First-principles data

A sheet of GeBiSbS4 was studied in PBE, where its theoretical E$_{g}$ equals 0.77 eV. rutile (titanium dioxide) (ε$_{biax}$ = -3% in the (001) plane, all other strains zero) was studied in HSEsol, where its theoretical E$_{g}$ equals 3.39 eV. Measurements on unstrained TiO2 (rutile, P42/mnm) find a band gap of 3.02 eV. Within HSE06@PBE, W3MoS8 (P-6m2) (-0.75% biaxial strain in the (0001) plane) is found to have a theoretical E$_{g}$ of 1.32 eV. In the lab, Mo0.25W0.75S2 (alloy, P63/mmc) shows an optical gap of 1.9 eV (1 layer, reflectance contrast at room temperature). Within HSE06@PBE, ordered CdSe$_{0.25}$Te$_{0.75}$ (Pmm2) (ε$_{biax}$ = -4.5% in the (100) plane, all other strains zero) is found to have a theoretical E$_{g}$ of 1.37 eV. Within r²SCAN+rVV10, AlB$_{2}$As$_{3}$ (P$\bar{3}$m1) (under 1.5 GPa) is found to have a theoretical E$_{g}$ of 0.00 eV. SnAgCo$_{2}$ (Fm$\bar{3}$m) was studied in PBE (remark: not the ground state), where its theoretical E$_{g}$ equals 0.00 eV. Within PBE, Mn3Fe3Sn2 (P-6m2) (+1% biaxial strain in the (0001) plane) is found to have a theoretical E$_{g}$ of 0.00 eV. TiSiO4 (Cmmm) (+3% uniaxial strain along [001]) was studied in HSE06, where its theoretical E$_{g}$ equals 2.71 eV. Within PBE0@PBE, Al2GaP2As (P3m1) is found to have a theoretical E$_{g}$ of 2.54 eV. Cs2Al2Br3Cl3 (Fmm2) (on the lattice of Cs2Tl2Br3Cl3) was studied in PBEsol+D3(BJ) (remark: doubtful: a control may not isolate what it is meant to, or may not be quite as described), where its theoretical E$_{g}$ equals 1.96 eV. Within r2SCAN, Al$_{4}$CdO$_{7}$ (C2/c) (uniaxially strained by +2.4% along [100], zero transverse strain) is found to have a theoretical E$_{g}$ of 3.60 eV. ordered GeSe$_{0.5}$Te$_{0.5}$ (R$\bar{3}$m) was studied in HSE06@PBE, where its theoretical E$_{g}$ equals 0.45 eV. Within r2SCAN, MgH2 (Pnma) is found to have a theoretical E$_{g}$ of 2.47 eV. rock-salt rubidium bromide (Fm$\bar{3}$m) was studied in GW (G0W0@PBE), where its theoretical E$_{g}$ equals 6.76 eV. In the lab, RbBr (Fm-3m) shows a band gap of 7.5 eV (at an uncertain temperature). Al$_{4}$Ni$_{4}$Co$_{3}$ (P3m1) was studied in LDA, where its theoretical E$_{g}$ equals 0.00 eV. ordered Ga$_{0.5}$Al$_{0.5}$Sb (R3m) was studied in AM05, where its theoretical E$_{g}$ equals 0.29 eV. ZnPb$_{3}$Se$_{4}$ (R$\bar{3}$m) was studied in PBE, where its theoretical E$_{g}$ equals 0.20 eV. Within HSE06@PBE, 8H-zinc sulfide (+1.5% [0001] uniaxial strain) is found to have a theoretical E$_{g}$ of 3.09 eV. In experiments on unstrained ZnS (8H, P63mc), the band gap is 3.83 eV. LaSb5O12 (R-3m) (+2.4% biaxial strain in the (0001) plane) was studied in HSEsol, where its theoretical E$_{g}$ equals 4.21 eV. Ge$_{3}$HfO$_{8}$ (Immm) (+1.5% [010] uniaxial strain) was studied in GLLB-SC, where its theoretical E$_{g}$ equals 3.48 eV. Within GW (G0W0@PBEsol), molybdenum dinitride (P6$_{3}$/mmc) is found to have a theoretical E$_{g}$ of 1.55 eV. Within PBE, Rb$_{2}$GeSe$_{3}$ (C2/m) (ε$_{biax}$ = +3% in the (001) plane, all other strains zero) is found to have a theoretical E$_{g}$ of 1.56 eV. Within LDA, NbTaC (P$\bar{3}$m1) (-1.5% isotropic strain within the (11$\bar{2}$0) plane) is found to have a theoretical E$_{g}$ of 0.00 eV. Within HSE06, ZnSnSe$_{2}$ (P$\bar{6}$m2) is found to have a theoretical E$_{g}$ of 0.82 eV.